Computed values

* C3N2V6 (space group C2/m): r2SCAN meta-GGA volume per atom 9.5 Å³/atom
* ordered CdSe0.5Te0.5 (space group Pmmn): DFT (PBEsol) formation energy -0.36 eV atom⁻¹
* tantalum hafnium molybdenum phosphide (TaHfMo2P4) (space group Amm2): BEEF-vdW calculated band gap 0.00 eV
* TaAlPt3 intermetallic (space group Cmcm): r2SCAN+SOC formation energy -0.81 eV atom⁻¹
* rubidium calcium magnesium antimonide (Rb2CaMgSb2) (space group P-4m2): r2SCAN+D3(BJ) εs 10.4
* half-Heusler GePtTi, +0.75% uniaxial strain along [110]: DFT (PBEsol) εs 24.1
* magnesium thallium bismuth chloride (MgTlBiCl6) (space group P312): N12 calculated band gap 3.71 eV
* alpha-KrF2 (space group I4/mmm), at 2 GPa: HSE06+D3 calculated Eg (direct) 5.431 eV
* neodymium strontium nitride (Nd3SrN) (space group Pm-3m): DFT (PBEsol) lattice parameter a 5.079 Å, density 6.774 g/cm3, mean nearest-neighbour distance 2.750 Å
* Ag2HgSSiTe3 (space group Cm): DFT (PBEsol) compression modulus 34 GPa
* CaZn3SeTe3 (space group R3m), at 4 GPa: r2SCAN meta-GGA volume change -7.362 %
* Rb2ZrF6 (space group Fm-3m): r2SCAN meta-GGA volume per atom 18.8 Å³/atom [observed: Rb2ZrF6 (P-3m1): volume 17.60 Å³/atom (diffraction)]